Formula; Space group; Method; Cell volume per atom [Å3/atom]; measured
K4 Np3 S8 Ti1; R-3m; r²SCAN+rVV10; 25.5; -
Ba5 Br3 P5; C2/m; r²SCAN+rVV10; 32.6; -
ZnVSiO5; P-1; r²SCAN+U; 10.8; -
Co2 F5; Cc; r²SCAN+U; 11.7; -
Li3YBr6; C2/c; r²SCAN+rVV10; 25.5; -
ScTi2Sb; Cmcm; r2SCAN; 20.2; -
Cr3 Ga1 Pd12; P4/mmm; r2SCAN; 14.7; -
LaPt2Au4; I4/mmm; r2SCAN; 19.2; -
Cl4 Fr2 I2 Pd1; I4/mmm; r²SCAN+rVV10; 32.9; -
Au3 Eu2 In4; P-62m; r2SCAN; 24.4; volume = 24.29 Å³/atom (diffraction)
Ag1 Ba5 In4; P4/mmm; r2SCAN; 37.8; -
Al2 Pd8 Se1; C2/m; r2SCAN; 15.2; -
CrTaO4; P2/c; r²SCAN+U; 10.7; -
Ag2 Np1 Se3; P31m; r²SCAN+rVV10; 25.7; -
F5 Li2 U1; Pmmn; r²SCAN+U; 12.7; -
As1 Be1 K1; Pnma; r2SCAN; 24.4; -